{"formula": "HfPdSe4", "sg": "P2/m", "xc": "rev-vdW-DF2", "volume per atom [Å³ per atom]": 22.7}
{"formula": "F2HNa", "sg": "R-3m, no. 166", "case": "-2.4% [0001] uniaxial strain", "xc": "PBE+D3(BJ)", "remark": "doubtful", "frequency of the lowest Γ-point optical mode (negative values denote imaginary frequencies) [cm^-1]": 160.1}
{"formula": "Ag3Cu2NiSn2", "sg": "Amm2, no. 38", "case": "-0.75% equibiaxial strain in (010)", "xc": "DFT-PBEsol", "perpendicular strain ε⊥ along the (010) normal [%]": 1.037}
{"formula": "CGe3", "sg": "P-6m2, no. 187", "xc": "DFT-r2SCAN", "remark": "without LO-TO splitting", "highest Γ-point phonon frequency [cm^-1]": 783}
{"formula": "Heusler Ag2LiSn", "sg": "Fm-3m, no. 225", "xc": "DFT-PBEsol", "lattice parameter a [Å]": 6.550, "density [g/cm3]": 8.070, "mean nearest-neighbour distance [Å]": 2.836, "lab value": "a = 6.592 Å (X-ray diffraction)"}
{"formula": "C2HfSi", "sg": "P3m1, no. 156", "xc": "DFT-PBE", "volume per atom [Å³ per atom]": 13.4}
{"formula": "C2GaNb", "sg": "P6_3mc, no. 186", "xc": "DFT-PBE", "ΔHf [eV/atom]": 0.31}
{"formula": "Mo4S4SeTe3", "sg": "Cm, no. 8", "case": "+1.6% equibiaxial strain in (100)", "xc": "PBE+D3(BJ)", "volume per atom [Å³ per atom]": 20.6}
{"formula": "CdO2Zn", "sg": "Pmc2_1, no. 26", "case": "ordered P1 structure with 67% unlike-atom pairs", "xc": "DFT-r2SCAN", "energy relative to the Cm ordering with 58% unlike pairs [meV per atom]": -19.46}
{"formula": "F9Na5V", "sg": "Pmc2_1, no. 26", "xc": "DFT-r2SCAN", "magnetization M [μB per atom]": 0.07}
{"formula": "alpha-MnS", "xc": "DFT-PBE", "remark": "not the ground state; doubtful", "mean nearest-neighbour distance [Å]": 2.565, "lattice parameter a [Å]": 5.129, "average Mn-site bond length (6 nearest neighbors) [Å]": 2.565, "lab value": "a = 5.22 Å"}
{"formula": "Cu10ScSr", "sg": "P6/mmm, no. 191", "xc": "DFT-PBE", "volume per atom [Å³ per atom]": 15.2}
{"formula": "C3MoTa2", "sg": "C2/m, no. 12", "xc": "PET-OMat-S (machine-learned potential)", "bulk modulus B0 [GPa]": 316}
{"formula": "NbRu2Ti", "sg": "Fm-3m, no. 225", "xc": "DFT-PBE", "calculated E_gap [eV]": 0.00}
{"formula": "GeS", "sg": "P6_3/mmc, no. 194", "xc": "DFT-HSE06", "calculated E_gap [eV]": 0.00, "lab value": "GeS (Pnma): band gap 1.8 eV (300 K)"}
{"formula": "C2TaV", "sg": "P-6m2, no. 187", "xc": "DFT-r2SCAN", "volume per atom [Å³ per atom]": 10.1}
{"formula": "Zn5Al3", "sg": "F222", "xc": "PET-OMat-S (machine-learned potential)", "G_VRH [GPa]": 9.51, "isotropic Young's modulus in the Voigt–Reuss–Hill (VRH) scheme [GPa]": 27.18, "Poisson's ratio (Hill)": 0.428, "polycrystalline longitudinal elastic wave velocity vl [km/s]": 3.755, "shear sound speed (polycrystalline) [km/s]": 1.330, "Debye temperature from elastic constants [K]": 179.6}
{"formula": "C2TaW", "sg": "R-3m, no. 166", "case": "+2.4% [1-100] uniaxial strain", "xc": "MACE-MPA-0 (machine-learned potential)", "E_strained − E_unstrained [meV per atom]": 6.083, "uniaxial stress σ (positive in tension) [GPa]": 7.494}
{"formula": "Ga4PAs2Sb", "sg": "Pmm2", "xc": "GW (G0W0 from PBE)", "calculated smallest direct gap [eV]": 0.994}
{"formula": "LaNi2", "sg": "Fd-3m, no. 227", "case": "using the ZrNi2 cell parameters", "xc": "DFT-PBE", "electronic density of states near the Fermi level (within about 0.2 eV) [states/eV per atom]": 0.625, "maximum atom-resolved spin moment [Bohr magnetons]": 0.000}
{"formula": "AlAsInSb", "sg": "R3m, no. 160", "xc": "r2SCAN+rVV10", "electronic density of states near the Fermi level (within about 0.2 eV) [states/eV per atom]": 0.438}
{"formula": "HfN2V", "sg": "P4/mmm, no. 123", "case": "ferromagnetic (001) planes stacked antiferromagnetically", "xc": "DFT-PBEsol", "electronic density of states near the Fermi level (within about 0.4 eV) [states/eV per atom]": 0.686, "maximum atom-resolved spin moment [Bohr magnetons]": 0.920, "energy relative to the ferromagnetically initialized configuration [meV per V atom]": -8.31}
{"formula": "IrNiSi2Ti2", "sg": "P2_1/m, no. 11", "case": "+1.5% [001] uniaxial strain", "xc": "DFT-r2SCAN", "remark": "doubtful: the average over energy may be far from the value at the Fermi level itself, and can even change the other way", "electronic density of states near the Fermi level (within about 0.4 eV) [states/eV per atom]": 0.608}
{"formula": "GaTa", "sg": "Cmmm", "xc": "DFT-PBE", "longest Ga bond length in the first coordination shell [Å]": 3.059}